Simulation summary

GaAlPAs in Pmm2, #25, +2.25% biaxial strain in the (100) plane; PBEsol; a-axis length: 3.885 Å; b lattice parameter: 4.023 Å; unit cell dimension c: 5.681 Å; calculated density: 3.789 g/cm^3; mean nearest-neighbour distance: 2.414 Å; d_min(Ga–first shell): 2.392 Å
Zr4Ti4Ag3Au in I4mm; HSE06; theoretical band gap E_g: 0.00 eV
AsSb in Fm-3m, #225; r2SCAN+D3(BJ); cell volume per atom: 23.9 Å3/atom; vs experiment: AsSb (R-3m): volume = 25.35 Å³/atom (diffraction)
BaBi₂ in P2₁/m, #11; HSE06; formation energy from the elements: -0.76 eV atom⁻¹
LiS in P6₃/mmc, #194; PBEsol; cell volume per atom: 15.8 Å3/atom
Ge2Sb2Te3S2 in Cm; LDA; theoretical band gap E_g: 0.00 eV
C₄H₆N₂S₄ in P-1, #2, at 1 GPa; r2SCAN+D3(BJ)-ATM (remark: doubtful); direction-averaged hole mass m_h (harmonic mean): 4.026 mₑ
MoCl₃ in Pm-3m, #221, at 1.5 GPa; LDA; R at 589 nm: 64.10 %; index of refraction n for 589 nm light: 0.242; k (589 nm): 1.073; index of refraction n for 193 nm light: 1.393